Computed values

Task: estimate the HSE06 result for KLi₂As (R3m, no. 160).
Answer: calculated smallest direct gap 0.883 eV

Q: What does HSE06 give for CdHg₄S₂Se₃ (R3m, no. 160)?
A: The calculated smallest direct gap is 0.200 eV.

Task: estimate the HSE06 result for Heusler HfRu₂Sn (remark: doubtful).
Answer: calculated smallest direct gap 0.427 eV

Task: estimate the WC result for Sr₂CaSbBr₂Cl (P4/mmm, no. 123).
Answer: calculated smallest direct gap 1.415 eV

Task: estimate the PBEsol result for ordered Sn₀.₇₅Ge₀.₂₅Se (Cm, no. 8) (pressurized to 0.5 GPa).
Answer: calculated smallest direct gap 0.858 eV

Task: estimate the rVV10 result for rocksalt PbS ([110] axis strained uniaxially by +1.5%).
Answer: calculated smallest direct gap 0.431 eV
In the lab, unstrained PbS (rocksalt, Fm-3m) shows a smallest direct gap of 0.41 eV (300 K).

Task: estimate the vdW-DF-cx result for K₂CuIrH₆ (P3̄m1, no. 164).
Answer: calculated smallest direct gap 1.944 eV

Q: What does HSE06 give for alpha-PbO?
A: The calculated smallest direct gap is 3.267 eV.
Experiment gives it a smallest direct gap of 2.84 eV (300 K, optical absorption).

Q: What does HSE03 give for RbNaCdTe₂ (I4̄m2, no. 119)?
A: The calculated smallest direct gap is 1.672 eV.

Task: estimate the HSEsol result for ZrSH₂ (R3m, no. 160).
Answer: calculated smallest direct gap 0.823 eV

Task: estimate the evGW@r2SCAN result for hexagonal Ga₂S₃ (P6₁, no. 169) ((0001) plane strained biaxially by +2%).
Answer: calculated smallest direct gap 3.774 eV
Measurements on unstrained Ga2S3 (Cc) find a band gap of 3.2 eV.

Q: What does PBEsol+D4 give for ordered Cs₀.₅Rb₀.₅H (R3m, no. 160)?
A: The calculated smallest direct gap is 2.407 eV.

Q: What does WC give for SrZnSi2N4 (I-4)?
A: The calculated smallest direct gap is 1.968 eV.

Task: estimate the r2SCAN result for CsKCd₂As₂ (P3̄m1, no. 164).
Answer: calculated smallest direct gap 0.209 eV

Task: estimate the HSE06 result for Ca₂AlNbO₆ (I4/m, no. 87).
Answer: calculated smallest direct gap 4.989 eV

Q: What does DD-PBE0 give for ordered BCl₁.₅I₁.₅ (P6̄, no. 174)?
A: The calculated smallest direct gap is 5.759 eV.

Task: estimate the LDA result for wurtzite BeTe.
Answer: calculated smallest direct gap 2.709 eV
Measurements on BeTe (zinc blende, F-43m) find a smallest direct gap of 4.1 eV (300 K, optical reflection).

Task: estimate the HISS result for Rb2AuCuSe2 (C2/m) (-1% uniaxial strain along [001]).
Answer: calculated smallest direct gap 2.641 eV

Task: estimate the HSE06 result for Ti₂SnS₅Se (P3m1, no. 156).
Answer: calculated smallest direct gap 0.508 eV

Q: What does HSE06 give for LuScNb₂O₈ (I4̄m2, no. 119) (same cell size and shape as LuScV₂O₈)?
A: The calculated smallest direct gap is 5.481 eV.

Q: What does HSE06+D3(BJ) give for CdSbO₂F (P2₁/m, no. 11) ((100) plane strained biaxially by -0.5%)?
A: The calculated smallest direct gap is 3.280 eV, the energy relative to the unstrained cell is 0.360 meV/atom and the mean in-plane stress, positive in tension is -0.762 GPa.

Task: estimate the HSE06 result for double perovskite Ba₂LuBiO₆.
Answer: calculated smallest direct gap 3.447 eV

Q: What does RS-DDH+SOC give for Sn3SeS5 (P3m1) (+0.75% biaxial strain in the (0001) plane)?
A: The calculated smallest direct gap is 1.966 eV.

Task: estimate the DSH result for MgIn₂Se₄ (I4̄2m, no. 121).
Answer: calculated smallest direct gap 2.510 eV